hexagonal BaCaS₂ in P6₃/mmc, No. 194 by r2SCAN meta-GGA -> lowest optical phonon frequency at Γ (imaginary shown as negative) 60.52 cm^-1, Tr(κL)/3 at 300 K 4.432 W m-1 K-1, lattice thermal conductivity κ⊥ (normal to c) at 300 K 4.652 W m-1 K-1, c-axis lattice thermal conductivity at 300 K 3.993 W m-1 K-1, average lattice thermal conductivity of the isotopically pure crystal at 300 K 4.487 W m-1 K-1
tetragonal BaAu₂O₄ in I4₁/a, No. 88, uniaxially strained by -1.2% along [001] by r2SCAN meta-GGA -> lowest optical phonon frequency at Γ (imaginary shown as negative) 87.37 cm^-1, mean electronic dielectric constant ε∞ 5.780, orientationally averaged refractive index in the long-wavelength limit 2.404
LaIrGe2Si in I4mm by MACE-MPA-0 (machine-learned potential) -> lowest optical phonon frequency at Γ (imaginary shown as negative) 87.98 cm^-1
LuScAl4S8 in C2/m by PET-MAD-S 1.6 (machine-learned potential) -> lowest optical phonon frequency at Γ (imaginary shown as negative) 86.15 cm^-1
tetragonal Zr₂AlSb₃ in P-4m2, No. 115 by PET-MAD-S 1.6 (machine-learned potential) -> lowest optical phonon frequency at Γ (imaginary shown as negative) 74.04 cm^-1
tetragonal AlPN₂ in P-4m2, No. 115 by PET-OMat-S (machine-learned potential) -> lowest optical phonon frequency at Γ (imaginary shown as negative) -77.95 cm^-1
monoclinic PbZn₃Se₂Te₂ in Cm, No. 8 by r2SCAN meta-GGA -> lowest optical phonon frequency at Γ (imaginary shown as negative) 27.44 cm^-1
Sr2CuInO3Se in P4/nmm, on the lattice of Sr2CuInO3S by MACE-MPA-0 (machine-learned potential) -> lowest optical phonon frequency at Γ (imaginary shown as negative) -72.70 cm^-1
triclinic GaAsSSe₃ in P1, No. 1 by r2SCAN meta-GGA -> lowest optical phonon frequency at Γ (imaginary shown as negative) 51.65 cm^-1
alpha-silicon nitride, applied [0001]–[11-20] shear of +4.5% by r2SCAN meta-GGA -> lowest optical phonon frequency at Γ (imaginary shown as negative) 202.1 cm^-1, mean electronic dielectric constant ε∞ 4.026, orientationally averaged refractive index in the long-wavelength limit 2.007 [measured: unstrained Si3N4 (P63/m): electronic permittivity = 4; unstrained Si3N4 (α, P31c): refractive index = 2.1 (single crystal)]
Ca3PbS4 in P4/mmm by PET-OMat-S (machine-learned potential) -> lowest optical phonon frequency at Γ (imaginary shown as negative) 52.40 cm^-1
rhombohedral LaLuPS in R3m, No. 160 by PET-OMAD-S (machine-learned potential) -> lowest optical phonon frequency at Γ (imaginary shown as negative) 93.13 cm^-1